formula & symmetry & case & functional & remark & result & expt. \\
\hline
MgV2O2F8 & C2/m & - & v2-sregTM & - & calculated band gap 3.61 eV & - \\
trigonal Be$_{3}$Mg$_{3}$SeTe$_{5}$ & P3m1 & - & DFT-PBEsol & - & bulk modulus 47 GPa & - \\
monoclinic Y$_{2}$Ni$_{2}$CGe$_{2}$ & C2/m & - & DFT-r2SCAN & - & volume 16.2 Å³/atom & - \\
trigonal NaCrSe$_{2}$ & P$\bar{3}$m1 & - & DFT-PBEsol & - & shear modulus (Hill average) 30.78 GPa; Young's modulus (Hill average) 77.38 GPa; elastic constant C11 106.3 GPa; elastic constant C12 34.89 GPa; elastic constant C13 28.80 GPa; elastic constant C33 83.94 GPa & - \\
tetragonal Pd$_{7}$Cu & I4/mmm & - & DFT-r2SCAN & - & density of states within about 0.2 eV of the Fermi level 1.431 states/eV per atom; shear modulus (Hill average) 50.76 GPa; Young's modulus (Hill average) 139.4 GPa; elastic constant C11 221.8 GPa; elastic constant C12 163.3 GPa; elastic constant C13 162.4 GPa & - \\
beta-acetonitrile (methyl cyanide) & - & - & PBEsol+D3(BJ) & - & hole mass (harmonic mean over directions) 1.587 m_e & - \\
Mn3Cu & Pmmn & -2.25% uniaxial strain along [001] & DFT-PBEsol & doubtful & volume 10.5 Å³/atom & - \\
trigonal RuCo$_{2}$NiGe$_{2}$ & P3m1 & - & DFT-r2SCAN & - & net moment 0.51 μB/atom & - \\
1T-platinum(IV) sulfide & - & +4.5% [11$\bar{2}$0]/[0001] shear strain & HSE06+D3 & doubtful & mean electron mass 0.31 m_e & - \\
tetragonal MnCo$_{3}$Fe$_{2}$Ni$_{2}$ & P$\bar{4}$m2 & in the unit cell of MnCo$_{3}$Pt$_{2}$Ni$_{2}$ & DFT-r2SCAN & - & density of states within about 0.2 eV of the Fermi level 0.683 states/eV per atom; spin polarisation near the Fermi level -59.12 %; largest spin moment on one atom 3.782 μB; orbital moment of the most magnetic element 0.013 μB & - \\
trigonal CrRuGa & P3m1 & - & DFT-r2SCAN & - & density of states within about 0.2 eV of the Fermi level 0.548 states/eV per atom; spin polarisation near the Fermi level -2.77 %; shear modulus (Hill average) 91.81 GPa; Young's modulus (Hill average) 235.3 GPa; elastic constant C11 323.8 GPa; elastic constant C12 119.5 GPa & - \\
orthorhombic Sr$_{2}$MnF$_{6}$ & Cmce & - & DFT-PBEsol & - & volume 15.0 Å³/atom & - \\
CdZn7O8 & P3m1 & -2% biaxial strain in the (11-20) plane & MACE-MPA-0 (machine-learned potential) & - & energy relative to the unstrained cell 5.235 meV/atom; mean in-plane stress, positive in tension -3.175 GPa & - \\
GeSn3S5Te3 & P3m1 & - & r²SCAN+D3(BJ) & - & energy of formation -0.26 eV/atom & - \\
cubic Cs$_{2}$InCrCl$_{6}$ & Fm$\bar{3}$m & - & DFT (LDA) & not the ground state & hole mass (harmonic mean over directions) 0.395 m_e; largest spin moment on one atom 2.685 μB & - \\
trigonal Ir$_{2}$Co$_{7}$Ni & P3m1 & at 20 gigapascals & PET-OMat-S (machine-learned potential) & - & volume 10.7 Å³/atom & - \\
Nb2Ti3Mo4 & P-3m1 & - & MACE-MPA-0 (machine-learned potential) & - & energy of formation -0.12 eV/atom & - \\
Ta4Zr3W & P4/mmm & - & DFT-r2SCAN & - & volume 19.5 Å³/atom & - \\
orthorhombic silver gallium telluride & Ima2 & - & DFT-PBEsol & - & volume 30.2 Å³/atom & AgGaTe2 (I-42d): volume 29.51 Å³/atom (diffraction) \\
tetragonal Zr$_{2}$MnIr$_{2}$NiAl$_{2}$ & P$\bar{4}$m2 & - & DFT (LDA) & doubtful: it includes the strain energy of another functional's geometry & energy of formation -0.70 eV/atom & - \\
trigonal Ni$_{4}$Cu$_{5}$Sn$_{3}$ & P3m1 & -0.5% (11$\bar{2}$0) biaxial strain & DFT-PBEsol & - & volume 13.1 Å³/atom & - \\
rhombohedral ordered PbS$_{0.5}$Se$_{0.25}$Te$_{0.25}$ & R3m & R3m ordering, 10% unlike pairs & MS-PBEl & doubtful: it includes the strain energy of another functional's geometry & energy of formation -0.43 eV/atom & - \\
triclinic C$_{10}$H$_{24}$Cu$_{2}$N$_{4}$O$_{8}$ & P$\bar{1}$ & at 0.5 gigapascals & r²SCAN+D4 & not the ground state & net moment 0.04 μB/atom & - \\
trigonal ordered Sn$_{1.5}$Si$_{2.5}$GeC$_{3}$ & P3m1 & - & DFT-HSE06 & doubtful: it includes the strain energy of another functional's geometry & energy of formation 0.39 eV/atom & - \\
Fe3C & P6322 & -1.5% biaxial strain in the (0001) plane & MS0 & - & net moment 1.59 μB/atom & unstrained Fe3C (cementite, Pnma): saturation moment per atom 1.2 μB (291 K, average per Fe atom at 18 C) \\
cubic TaSb & P2$_{1}$3 & - & DFT-PBEsol & - & density of states within about 0.2 eV of the Fermi level 0.726 states/eV per atom; shear modulus (Hill average) 72.67 GPa; Young's modulus (Hill average) 189.3 GPa; elastic constant C11 262.8 GPa; elastic constant C12 108.3 GPa; elastic constant C44 69.76 GPa & - \\
CaLa2RhO6 & R-3 & -2.25% biaxial strain in the (0001) plane & DFT-r2SCAN & - & spin polarisation near the Fermi level -99.54 %; largest spin moment on one atom 0.569 μB; mean in-plane stress, positive in tension -5.837 GPa & - \\
hexagonal SrAg$_{3}$Al$_{2}$ & P6/mmm & +1.5% strain applied along the [0001] axis & MACE-MPA-0 (machine-learned potential) & - & energy relative to the unstrained cell 1.035 meV/atom; uniaxial stress, positive in tension 1.036 GPa & - \\
orthorhombic MoCu$_{3}$RuNi$_{3}$ & Pmm2 & - & DFT-r2SCAN & - & lattice constant a 2.514 Å; lattice constant b 8.368 Å; lattice constant c 4.552 Å; density 9.774 g/cm³; mean distance to the nearest neighbour 2.490 Å & - \\
trigonal Cd$_{4}$HgZnTe$_{6}$ & P3m1 & +2% strain applied along the [0001] axis & WC & doubtful: the gap is so narrow that the bands may be crossed or inverted & calculated band gap 0.13 eV & - \\
monoclinic W$_{5}$Mo$_{7}$ & P2/m & - & EAM (force field) & without LO-TO splitting & top optical phonon 274 cm-1 & - \\
monoclinic Bi$_{7}$SbSe$_{12}$ & Pm & - & HSE12 & - & calculated smallest direct gap 1.751 eV & - \\